Simulation summary

According to DFT-PBEsol, a (11-20) slab of InGaPSb in R3m, rhombohedral (4.2 Å thin film) has a calculated band gap of 1.48 eV. According to DFT-r2SCAN, a (100) slab of TaNbN in P4/nmm, tetragonal (4.7 Å thin film) has a calculated band gap of 0.00 eV. Measurements on bulk Si (adamantine, Fd-3m) find a band gap of 1.12 eV (300 K). According to PW91, the (111) surface of diamond cubic Si in Fd-3m (15.7 Å film, hydrogen-capped) has a calculated band gap of 0.93 eV. According to GLLB-SC, a (11-20) slab of BeCdHgSe3 in P3m1, trigonal (4.1 Å thin film) has a calculated band gap of 3.40 eV. At the DFT (LDA) level, a thin film exposing the (0001) face of silicon nitride (film thickness ~7 Å) shows a calculated band gap of 1.90 eV. In experiments on CaO (Fm-3m), the band gap is 7.0 eV. According to DFT-PBEsol, rocksalt calcium oxide has a calculated band gap of 3.53 eV. According to HSE06+D3(BJ)-ATM, In4Ga4SbAs3Bi4 in R3m, rhombohedral has a calculated band gap of 0.00 eV. At the DFT-PBEsol level, Mg2Zn2SnSiO8 in Imm2, orthorhombic shows a calculated band gap of 1.87 eV. At the DFT-PBE level, a (101) slab of SnSi2 in I41/amd, tetragonal (H-terminated 4.0 Å slab) shows a calculated band gap of 1.18 eV. According to DFT-r2SCAN, CrTiZrN3 in Imm2, orthorhombic has a calculated band gap of 0.00 eV. According to DFT-PBE, a (11-20) slab of ScGaO3 in R-3, rhombohedral (7.8 Å thin film) has a calculated band gap of 3.03 eV. When InSe (R3m) is measured, the band gap is 1.67 eV (nanostructure, 3 layers, 300 K, Photoluminescence). At the DFT (LDA) level, an atomically thin sheet of monoclinic indium monoselenide (2L) shows a calculated band gap of 1.42 eV. At the mBJ level, In3Al3SbP3As2 in Cm, monoclinic shows a calculated band gap of 1.47 eV. At the PBEsol0 level, HfZrTi2O8 in P-4m2, tetragonal shows a calculated band gap of 4.59 eV. Experiment gives bulk GeO2 (rutile, P42/mnm) a band gap of 4.68 eV (10 K, optical absorption). According to DFT-PBE, the (100) surface of rutile GeO2 in P42/mnm (6.6 Å film) has a calculated band gap of 1.99 eV. At the DFT-PBEsol level, a (010) slab of TiPtCuAl3 in Amm2, orthorhombic (5.5 Å thin film) shows a calculated band gap of 0.00 eV. According to DFT (LDA), a sheet of SnPtS2Se2 in Pm (3 layers) has a calculated band gap of 0.51 eV. According to PBE+D3(BJ), an atomically thin sheet of MoSTe in Cm, monoclinic (2L) has a calculated band gap of 0.89 eV. According to DFT-PBE, BeZn2Te3 in Imm2, orthorhombic has a calculated band gap of 1.98 eV. At the HSE03 level, Hg2Mg3S2Te3 in Cm, monoclinic shows a calculated band gap of 0.18 eV. At the DFT-r2SCAN level, CaPbTi2O6 in P4/mmm, tetragonal shows a calculated band gap of 2.33 eV. At the PBE0@PBE level, InGa2As3 in Imm2, orthorhombic shows a calculated band gap of 1.60 eV. According to DFT (LDA), a (001) slab of TaW2Si6 in Fmmm, orthorhombic (13.8 Å thin film) has a calculated band gap of 0.00 eV. According to B3LYP, YInSc2AlGaN6 in C2 has a calculated band gap of 3.27 eV.